- SiO2 in P6222: PBE+D3(BJ) atomic volume 14 Å3/atom [observed: volume = 13.23 Å³/atom (diffraction)]
- Li2SbNbO6 in P4/mmm: DFT (PBE) atomic volume 12 Å3/atom
- HfTiVN3 in P3m1: DFT (PBEsol) atomic volume 10 Å3/atom
- ZrSiO4 in #26: rigid-ion Morse (force field) atomic volume 18 Å3/atom [observed: ZrSiO4 (I41/amd): volume = 10.88 Å³/atom (diffraction)]
- zinc-blende CdTe in F-43m: DFT-LDA atomic volume 33 Å3/atom [observed: volume = 34.01 Å³/atom (diffraction)]
- MoFeAl6 in #12, +1.2% biaxial strain in the (100) plane: DFT-LDA atomic volume 14 Å3/atom
- Sr2RhO2S2 in #44, +2% biaxial strain in the (001) plane: MACE-MPA-0 (machine-learned potential) (remark: doubtful: it relaxed to a cell whose proportions differ from the given one's by over 8%) atomic volume 20 Å3/atom
- InGa2As3 in Pm, Pm order with 50% unlike pairs: r2SCAN meta-GGA atomic volume 25 Å3/atom
- CoNi4Si10 in #166: DFT (PBEsol) atomic volume 13 Å3/atom
- Eu5Sn2P6 in Pbam: PBE+U atomic volume 26 Å3/atom
- Sc3InN4 in #139, +2% biaxial strain in the (001) plane: DFT (PBEsol) atomic volume 12 Å3/atom
- NbMo2Si6 in C2/m: DFT (PBE) atomic volume 14 Å3/atom